Simulation summary

Calculations on VNi₂Ge in #139 with DFT-LDA yield a magnetization M of 0.18 μB per atom.

Calculations on LaCdGa₂Al₄ in #123 with PBEsol+D3 yield a N(E) within ~0.2 eV of EF of 0.347 states/eV per atom.

Calculations on BeCd₂Se₂Te in #156 (on the lattice of BeZn2Se2Te) with SCAN0 yield a calculated smallest direct gap of 3.328 eV.

With PBE0, we obtain for LaCrCl₂F₄ in #139 (spins alternating (110) planes) a magnetization M of 0.00 μB per atom.

With LAK, we obtain for SrCaMgH6 in P3m1 a formation energy from the elements of -0.50 eV atom⁻¹.

Calculations on SrAuGa₆ in #123 with optB88-vdW yield a N(E) within ~0.2 eV of EF of 0.325 states/eV per atom.

With r²SCAN, we obtain for L12 Pt₃Ag a volume per atom of 15.7 Å³ per atom. Experimentally, it has a volume of 14.83 Å³/atom (diffraction).

Calculations on Sn₆H₁₆O₄P₂ in #2 with optB88-vdW yield a CBM effective mass of 0.54 m_0.

Calculations on CsAlSe₃ in #9 with HSE yield a calculated smallest direct gap of 2.951 eV.

With MACE-MPA-0 (machine-learned potential), we obtain for TaTi3 in I4/mmm (remark: doubtful: it relaxed to a cell whose proportions differ from the given one's by over 8%) an elastic stiffness c11 of 112.0 GPa, an elastic stiffness c12 of 149.5 GPa, an elastic stiffness c13 of 128.3 GPa, an elastic stiffness c33 of 189.3 GPa and an elastic stiffness c44 of 54.93 GPa.

With GGA-PBEsol, we obtain for monoclinic niobium ditelluride a N(E) within ~0.2 eV of EF of 0.413 states/eV per atom.

Calculations on Mo7Co6 in R-3m (+4.5% uniaxial strain along [1-100]) with r²SCAN yield a N(E) within ~0.4 eV of EF of 0.983 states/eV per atom, an E_strain of 23.30 meV per atom and a σ_uniaxial (tensile > 0) of 13.42 GPa.

Calculations on Ti₅Ni₆Cu in #71 with r²SCAN yield a N(E) within ~0.4 eV of EF of 0.911 states/eV per atom.

Calculations on Hf2ZrGeO8 in Cmmm with evGW0@PBEsol yield a calculated smallest direct gap of 4.400 eV.

Calculations on ReIr₃ in #194 with r²SCAN (remark: doubtful) yield a N(E) within ~0.2 eV of EF of 0.760 states/eV per atom.

Calculations on calcite-type indium borate with GW (G0W0 from PBE) yield a calculated smallest direct gap of 5.281 eV.